Crystal & Symmetry & Functional & Remark & Formation enthalpy [eV atom⁻¹] & experimental value \\
\hline
La3Y3TaNbO14 & P1 & PBE & doubtful: it includes the strain energy of another functional's geometry & -3.35 & - \\
GaSb & Pm-3m & PBE & - & 0.13 & GaSb (F-43m): formation enthalpy = -41.9 kJ/mol, or -0.217 eV per atom \\
Zn3CdO4 & Cmm2 & rev-vdW-DF2 & - & -1.15 & - \\
NbMoNi6 & P-6m2 & SevenNet-0 (machine-learned potential) & - & -0.23 & - \\